First-principles data

Q: What does HSE06 give for TaNbO2Br4 (#1)?
A: The theoretical energy band gap is 1.74 eV.

Measurements on Tl2Hg3Se4 (C2/c) find an optical gap of 1.57 eV (at an unstated temperature).
Task: estimate the DD-RSH-CAM with spin-orbit coupling result for Tl2Hg3Se4 (#15).
Answer: theoretical energy band gap 1.83 eV

Task: estimate the r2SCAN+rVV10 result for CaHgCl4 (#13).
Answer: theoretical energy band gap 3.08 eV

Task: estimate the HSE06 result for KScS2 (#166).
Answer: theoretical energy band gap 2.82 eV

As measured, SnO2 (Pbcn) has a band gap of 3.74 eV (film, optical transmission).
Q: What does HSE06 give for alpha-PbO2-type SnO2 (Pbcn)?
A: The theoretical energy band gap is 3.13 eV.

Task: estimate the r2SCAN+rVV10 result for TlOH (#4).
Answer: theoretical energy band gap 1.57 eV

Task: estimate the HSE06 result for Tl2FeBrF4 (#123).
Answer: theoretical energy band gap 2.86 eV

Task: estimate the r²SCAN result for Cs4MgZnO4 (#23).
Answer: theoretical energy band gap 2.67 eV